crystal  symmetry  system  method  remark  volume [Å³/atom]  measured
NiCo2Al  No. 123  -  HSE  doubtful: it relaxed to a cell whose proportions differ from the given one's by over 8%  12  -
In3AsS3  No. 8  -  GGA-PBEsol  -  28  -
WNbSSe3  No. 156  +1.6% isotropic strain within the (0001) plane  r²SCAN+D3(BJ)  -  21  -
NaZn2AlS4  I-42m  -  GGA-PBEsol  -  21  -
SrAuSb  Amm2  -  GGA-PBEsol  -  28  SrAuSb (P63/mmc): volume 27.40 Å³/atom (diffraction)
hexagonal close-packed Al  -  uniaxial strain ε = -0.8% along [0001]  SevenNet-0 (machine-learned potential)  -  16  unstrained Al (Fm-3m): volume 16.60 Å³/atom (diffraction)
Ta2YLaO8  No. 3  +2.4% isotropic strain within the (001) plane  SevenNet-0+D3(BJ) (machine-learned potential)  -  14  -
AgAu  No. 59  -  GGA-PBEsol  -  17  -
HfSc3Ir2  Fmm2  -  HSEsol  -  20  -
AlCo3V2  No. 123  -  r²SCAN+rVV10  -  12  -
BiHgBaNa  No. 216  -  r²SCAN  -  34  -
ZnPtGe4N4  No. 132  -  GGA-PBEsol  -  31  -
Al3PdMg3Ge2  No. 189  -  revTPSS  -  17  -
MgCu2Sn2  C2/m  -  MACE-MPA-0 (machine-learned potential)  -  21  -
HgZnCd3Se4Te  No. 8  -  r²SCAN  -  29  -
CuPd7  No. 225  -  r²SCAN  -  15  -
HfPb  Cmcm  -  PET-MAD-S 1.6 (machine-learned potential)  -  24  -
LiO  No. 136  at 6 gigapascals  GGA-PBEsol  -  9  LiO (P63/mmc) at ambient pressure: volume 8.37 Å³/atom (diffraction)
AuAgSr2O4  No. 12  -  PBEsol+D3(BJ)  -  15  -
MgGa  P-6m2  -  r²SCAN  -  19  MgGa (I41/a): volume 19.16 Å³/atom (diffraction)
GeSc2Te4  No. 160  -  r²SCAN+rVV10  -  30  -
BiSnCu  No. 216  at 1.5 gigapascals  PET-OMAD-S (machine-learned potential)  -  23  -
WCoPt  Imm2  -  HISS  -  13  -
Al6P5As  No. 156  at 1 gigapascals  BEEF-vdW  -  21  -